| Compound | Space group | Theory | Volume per atom [A^3/atom] | lab value |
|---|---|---|---|---|
| MgCdZn2Sn2O8 | C2/m, monoclinic | PBEsol | 12.0 | - |
| PdInSn2 | P-3m1, trigonal | PET-OMat-S (machine-learned potential) | 24.9 | - |
| luzonite-type InGa3P4 | - | AM05 | 21.8 | - |
| ZnAl2 | P-3m1 | MACE-MPA-0 (machine-learned potential) | 16.2 | - |
| Sr2Ca2InBi | Pmm2, orthorhombic | PBE | 37.8 | - |
| MnNiP | Pnma, orthorhombic | MACE-MPA-0 (machine-learned potential) | 11.4 | - |
| Fe2Ni | P-3m1, trigonal | MACE-MPA-0 (machine-learned potential) | 11.6 | - |
| copper indium diselenide (CuInSe2) | P-4m2, tetragonal | LDA | 23.6 | CuInSe2 (I-42d): volume 24.29 Å³/atom (diffraction) |
| LuYO3 | P2/m | PBEsol | 12.9 | - |
| Li2LuIn | Fm-3m, cubic | SevenNet-l3i5 (machine-learned potential) | 19.4 | - |
| ZrSiO4 | P321 | LAK | 20.2 | ZrSiO4 (I41/amd): volume 10.95 Å³/atom (diffraction) |
| Ta5WNb2C6 | Pm, monoclinic | PET-OMat-S (machine-learned potential) | 12.4 | - |